Calculated properties

compound; space group; case; functional; remark; net magnetic moment [μB/atom]; observed
rhombohedral CrBr3; -; -; WC; -; 0.75; saturation moment per atom 0.769 μB (rhombohedral layered, single crystal, 2 K, SQUID magnetometry)
hexagonal Eu3Co5Ni3Zn4; #186; -; PBE+U; -; 0.98; -
monoclinic CdMnSSe; #8; -; WC; -; 0.00; -
trigonal PtCo2Ni; #156; -0.8% uniaxial deformation along [1-100]; PBEsol; -; 1.10; -
monoclinic FeCl2; #12; (001) biaxial strain, ε = +3%; LDA; not the ground state; 0.00; unstrained FeCl2 (R-3m): saturation moment per atom 1.467 μB (single crystal, in a saturating field, 4.2 K, saturation magnetisation above the metamagnetic transition)
hexagonal MnS; #194; [1-100], [0001] shear strain component = +3.38%; r2SCAN; -; 0.00; -
orthorhombic TiVO4; #31; [001], [100] shear strain component = +6.75%; PBEsol; -; 0.17; -
tetragonal BaSrTiRuO6; #99; (110) biaxial strain, ε = -2.25%; LDA; doubtful; 0.00; -
rhombohedral MnCoPt4Al2; #166; -; LDA; -; 0.70; -
B20 MnSi; -; -; r2SCAN; -; 0.97; saturation moment per atom 0.2 μB (magnetization measurement)
Sr2RuNbO6; I4/m; -1% biaxial strain in the (001) plane; rSCAN; -; 0.10; -
tetragonal Mn3Fe2Ni5; #123; (001) biaxial strain, ε = +0.75%; LDA; -; 1.95; -